Simulation summary

formula & symmetry & case & expt. & theory & remark & result \\
\hline
ZrTaC2 & P4/mmm & - & - & r²SCAN & - & density of states within about 0.2 eV of the Fermi energy 0.269 states/eV per atom; Fermi-surface average of v_F 7.950 10⁵ m/s \\
cinnabar-type CdTe & - & - & - & PBE+D4 & - & energy relative to the rock-salt phase -20.08 meV/atom \\
NbP & I41md & +1% biaxial strain in the (001) plane & - & GGA-PBEsol & - & energy difference ΔE with respect to the unstrained lattice 3.257 meV/atom; average in-plane stress (tensile positive) 3.696 GPa \\
MnFe2As2O10 & Fddd & - & - & PBE+U & - & largest local spin magnetic moment μ_spin 4.620 μB \\
HfSe2 & - & nanosheet & - & r²SCAN & - & ionisation energy 5.93 eV \\
Sn2Fe3Mn3N2 & P-4m2 & +1.6% biaxial strain parallel to (100) & - & GGA-PBE & - & magnetic moment per atom 1.16 μ_B/atom \\
SnSiC2 & P63mc & -1.6% biaxial strain in the (0001) plane & - & GGA-PBE & - & computed electronic band gap 0.98 eV \\
Sn2S3Se & - & nanosheet & - & GGA-PBE & doubtful & electron affinity 5.20 eV \\
ZnGeN2 & R-3m & - & ZnGeN2 (Pna21): highest zone-centre phonon = 785.9 cm⁻¹ (single crystal, polarized micro-Raman) & vdW-DF2 & without LO-TO splitting & highest optical phonon frequency at Γ 547 1/cm \\
B8N5P3 & P3m1 & - & - & PBEsol+D3 & - & density of states within about 0.4 eV of the Fermi energy 0.128 states/eV per atom \\
Sn2SiGeO8 & Pmmm & +1% strain applied along the [100] axis & - & GGA-PBEsol & - & CBM effective mass 0.21 m₀ \\
L10 PdFe & - & spins antiparallel between neighbouring (001) planes & PdFe (disordered fcc, Fm-3m): saturation moment per atom = 1.5 μB (298 K, atomically disordered) & GGA-PBE & - & magnetic moment per atom 0.00 μ_B/atom \\
CsCl-type LiAg & Pm-3m & -1% uniaxial strain along [110] & - & PET-OMat-S (machine-learned potential) & without LO-TO splitting & highest optical phonon frequency at Γ 310 1/cm \\
AlTlF4 & P4/mmm & - & volume = 14.23 Å³/atom (diffraction) & PET-MAD-S 1.6 (machine-learned potential) & - & cell volume per atom 13.9 Å³ per atom \\
hcp Ni & - & - & Ni (fcc, Fm-3m): bulk modulus = 188 GPa (0 K) & r2SCAN+rVV10 & - & bulk elastic modulus 220 GPa \\
fcc Cu & - & - & bulk modulus = 137 GPa (fcc, 298 K) & EAM (force field) & - & bulk elastic modulus 139 GPa \\